DFT results

Calculations on a neutral Se vacancy (VSe) (site 2 of 3) in trigonal ordered MoSe$_{1.5}$Te$_{0.5}$ in P3m1 (24-atom cell) with PBE+D3(BJ) yield a theoretical E$_{gap}$ (HOMO-LUMO) of 0.159 eV.
With r²SCAN, we obtain for Mo at the Ta position (Mo$_{Ta}$) in C15 V$_{2}$Ta (1 in 8) (remark: doubtful) a density of states within about 0.4 eV of the Fermi energy of 0.881 states/eV per atom.
Calculations on a neutral Li interstitial in WMoS4 in P-6m2 (24-atom cell, from the pure elements) with r2SCAN+rVV10 (remark: doubtful: it includes the strain energy of another functional's geometry) yield a ΔE$_{f}$ of -0.4 eV.
With LAK, we obtain for a neutral P vacancy (VP) in trigonal In$_{3}$NPAs in P3m1 (24-atom cell) a density of states within about 0.4 eV of the Fermi energy of 0.170 states/eV per atom.
With r²SCAN, we obtain for tetragonal Sc$_{2}$AsPO$_{8}$ in I$\bar{4}$m2 a polycrystalline P-wave velocity of 8.196 km s⁻¹, a transverse wave speed c$_{T}$ in a polycrystalline solid of 4.451 km s⁻¹ and a Debye temperature from elastic constants of 664.3 K.
Calculations on rhombohedral antimony with PBE yield an average volume per atom of 32 Å³/atom. In experiments on Sb (R-3m), the volume is 30.21 Å³/atom (299 K, diffraction).
With LDA, we obtain for the (11$\bar{2}$0) face of hexagonal CuCo in P$\bar{6}$m2 (8.6 Å film) a density of states within about 0.2 eV of the Fermi energy of 1.111 states/eV per atom, a spin polarization near E$_{F}$ of -66.89 % and a largest local spin magnetic moment μ$_{spin}$ of 1.714 μ_B.
Calculations on tetragonal PdFeV$_{2}$ in P4/mmm with PW91 yield a density of states within about 0.4 eV of the Fermi energy of 1.161 states/eV per atom.
Calculations on Hg substituting for In in Ag6InSn in P4/mmm (1 in 4) with PBEsol yield a density of states within about 0.4 eV of the Fermi energy of 0.297 states/eV per atom.
Calculations on the (110) face of tetragonal Zn$_{2}$CuAg in P4/mmm (8.5 Å film) with WC yield a surface formation energy of 1.5 J m-2.
With PBE, we obtain for c-boron nitride an enthalpy of formation of -1.2 eV/atom. Experiment gives BN (F-43m) a formation enthalpy of -266.9 kJ/mol, or -1.383 eV/atom (powder, 298.15 K, fluorine bomb calorimetry).
Calculations on rhombohedral SnPbSeTe in R3m with PBE0@PBE yield a theoretical VBM–CBM gap of 1.0 eV.
With PBE, we obtain for the (001) surface of rock-salt NaF in Fm-3m (11.4 Å film) a theoretical VBM–CBM gap of 5.8 eV. When bulk NaF (Fm-3m) is measured, the band gap is 11.5 eV.
Calculations on the (11$\bar{2}$0) face of trigonal ordered In$_{0.5}$Ga$_{0.5}$N in P3m1 (10.1 Å film) with PBEsol yield an E$_{vac}$ − E$_{VBM}$ of 5.4 eV.
With PET-OMAD-S (machine-learned potential), we obtain for orthorhombic Si$_{2}$GeC in Ama2 an average volume per atom of 15 Å³/atom.
With PBE+D4, we obtain for an isolated sheet of orthorhombic BO$_{2}$N in Pmm2 (1 layer) (remark: doubtful) an EA of 7.2 eV.
Calculations on a neutral C antisite on the Si site (CSi) (site 3 of 7) in monoclinic Si$_{7}$C in Cm (32-atom cell, C-rich) with PBEsol yield a ΔE$_{f}$ of 2.5 eV.
With PBEsol, we obtain for monoclinic Ni$_{2}$PtCoSi$_{4}$ in P2$_{1}$/m (remark: doubtful: it includes the strain energy of another functional's geometry) an enthalpy of formation of -0.6 eV/atom.
Calculations on the (111) face of cubic NiAs$_{2}$ (nickel diarsenide) in Fm$\bar{3}$m (10.0 Å film) with PW91 yield a density of states within about 0.2 eV of the Fermi energy of 0.428 states/eV per atom.
With PBE, we obtain for layered α-lithium aluminate an average volume per atom of 8 Å³/atom. Experiment gives LiAlO2 (P41212) a volume of 10.43 Å³/atom (345 K, diffraction).
With MACE-MPA-0 (machine-learned potential), we obtain for orthorhombic ordered Sn$_{0.5}$Si$_{0.5}$O$_{2}$ in Pmn2$_{1}$ an average volume per atom of 10 Å³/atom.
With HSE06@PBE, we obtain for the (110) face of tetragonal AlTaO$_{4}$ (aluminum tantalate) in I4$_{1}$md (4.6 Å film) an E$_{vac}$ − E$_{VBM}$ of 9.2 eV.
With PET-OMat-S (machine-learned potential), we obtain for the (100) face of tetragonal MnYSi in P4/nmm (3.9 Å film) a surface formation energy of 1.5 J m-2.
Calculations on the (10$\bar{1}$0) face of rhombohedral ordered Mg$_{0.5}$Zn$_{0.5}$Se in R$\bar{3}$m (6.6 Å film) with PBEsol+D3(BJ) yield an EA of 4.8 eV.